Simulation summary

## γ-aluminum trihydride
HSE06@PBE results
calculated electronic band gap: 4.25 eV
experiment: AlH3 (R-3c): optical gap = 3.72 eV (powder, UV-vis diffuse reflectance absorption edge)

## Sc5In2N7 (C2/m), -1.6% biaxial strain in the (010) plane
PBEsol results
average volume per atom: 11.3 A^3/atom

## Cs2LiGaCl6 (P4/mmm)
SevenNet-l3i5 (machine-learned potential) results
enthalpy of formation: -1.60 eV per atom

## AlB2N2P (P3m1, #156)
MACE-MPA-0 (machine-learned potential) results
GH: 74.23 GPa
modulus of elasticity (Hill average): 198.9 GPa
elastic stiffness constant C11: 275.3 GPa
elastic stiffness constant C12: 186.6 GPa
elastic stiffness constant C13: 124.5 GPa
elastic stiffness constant C33: 457.5 GPa

## TmCd (Pm-3m), on the lattice of TmZn
r2SCAN results
average band velocity magnitude at EF: 0.971 10⁵ m/s
spin polarisation of the electronic states near the Fermi level: -86.06 %
maximum spin magnetic moment on a single atom: 1.493 μB

## HfO8Zr3 (Amm2, #38), ε_biax = -1.5% in the (001) plane
PBEsol results
hole effective mass (harmonic mean over directions): 1.196 m0

## ZrS2 (zirconium disulphide) (P42/nmc, #137)
PBEsol results
minimum optical phonon frequency ω_min at the Γ point (imaginary modes negative): -47.77 1/cm

## S8Sn3Zr (R-3m, #166)
MACE-MPA-0 (machine-learned potential) results
GH: 22.47 GPa
modulus of elasticity (Hill average): 56.05 GPa
elastic stiffness constant C11: 72.91 GPa
elastic stiffness constant C12: 22.79 GPa
elastic stiffness constant C13: 16.13 GPa
elastic stiffness constant C33: 76.38 GPa

## WMoAl10 (P312), +4.5% shear strain between [11-20] and [1-100]
PBEsol results
remark: doubtful
elastic strain energy: 8.632 meV per atom

## α-anhydrous cadmium sulfate
r2SCAN results
minimum optical phonon frequency ω_min at the Γ point (imaginary modes negative): 63.87 1/cm

## Sn2AlBiO6 (Fm-3m)
r2SCAN results
ρ: 7.506 g/cc
average nearest-neighbor distance: 2.102 Å
lattice constant a: 7.957 Å
avg. NN distance at the Sn site (12 neighbors): 2.815 Å

## MoN2Nb (P4/mmm, #123)
PBE results
DOS within ~0.2 eV of EF: 0.661 states/eV per atom
average band velocity magnitude at EF: 5.289 10⁵ m/s

## Sc4SeTe5 (Cm)
vdW-DF-C09 results
remark: doubtful: it includes the strain energy of another functional's geometry
enthalpy of formation: -1.18 eV per atom

## Al2Ni3Pd3 (R3m, #160), at 20 GPa
optB88-vdW results
DOS within ~0.2 eV of EF: 0.512 states/eV per atom

## AgCo7Ta4 (C2/m, #12)
LDA results
DOS within ~0.4 eV of EF: 1.334 states/eV per atom

## In2TeS (Fmmm), +2% biaxial strain in the (010) plane
PBEsol results
elastic strain energy: 3.799 meV per atom
average in-plane normal stress (+ tensile, − compressive): 1.116 GPa

## AgAl (R-3m, #166)
EAM (force field) results
remark: doubtful: it relaxed to a cell whose proportions differ from the given one's by over 8%
minimum optical phonon frequency ω_min at the Γ point (imaginary modes negative): 104.5 1/cm

## hexagonal Laves phase Fe2Ti, ε_biax = -4.5% in the (0001) plane
PBEsol results
calculated electronic band gap: 0.00 eV

## TiTaSi2 (Pmm2)
PET-MAD-S 1.6 (machine-learned potential) results
GH: 75.27 GPa
modulus of elasticity (Hill average): 192.6 GPa

## InGa3Sb4 (P-4m2)
PBEsol results
remark: doubtful: the k-mesh, or the interpolation on it, may be too coarse
isotropic aggregate VP: 3.718 km s⁻¹
shear sound speed (polycrystalline): 1.949 km s⁻¹
θD^el: 208.7 K

## MgO4Zn3 (P3m1, #156), ε_biax = -1.2% in the (0001) plane
PBE results
minimum optical phonon frequency ω_min at the Γ point (imaginary modes negative): 74.55 1/cm

## macedonite (lead(II) titanate), at 2.5 GPa
mBJ results
calculated minimum direct energy gap: 2.461 eV

## PtS2 (platinum disulphide) (P-3m1, #164)
LDA results
remark: without LO-TO splitting
highest phonon wavenumber at q = 0 (without LO–TO splitting): 349 1/cm
experiment: PtS2 (P-3m1): highest zone-centre phonon = 343 cm⁻¹ (film, Raman)

## AlGa3N4 (R-3m, #166)
PBEsol results
elastic stiffness constant C33: 554.1 GPa
elastic stiffness constant C44: 141.5 GPa
Poisson's ratio νH in the Hill approximation: 0.219
isotropic aggregate VP: 8.331 km s⁻¹
shear sound speed (polycrystalline): 4.995 km s⁻¹
θD^el: 787.6 K

## AgBrClNa (R3m, #160)
PET-OMat-S (machine-learned potential) results
average volume per atom: 24.4 A^3/atom

## F4MgMn (Cmmm, #65)
PBE results
calculated electronic band gap: 2.18 eV

## MoS3SeW (P3m1, #156), +1% (0001) biaxial strain, out-of-plane dimension fixed
PBE+D3(BJ) results
minimum optical phonon frequency ω_min at the Γ point (imaginary modes negative): 29.76 1/cm

## B4Co3Ni5 (Amm2, #38), ε_biax = -2% in the (001) plane
PET-OMat-S (machine-learned potential) results
elastic strain energy: 9.953 meV per atom
average in-plane normal stress (+ tensile, − compressive): -9.455 GPa

## AlN (F-43m)
PBE results
calculated minimum direct energy gap: 3.997 eV
experiment: AlN (F-43m): smallest direct gap = 5.93 eV (film, spectroscopic ellipsometry)

## Bi2InGaO6 (P-6m2)
MACE-MPA-0 (machine-learned potential) results
enthalpy of formation: -1.57 eV per atom

## As2CrKS7 (C2, #5), ε_biax = +2.4% in the (001) plane
PBE results
net spin moment: 0.27 μ_B/atom

## O12SeW3 (P4mm, #99), at 4 GPa
PBEsol results
average volume per atom: 13.1 A^3/atom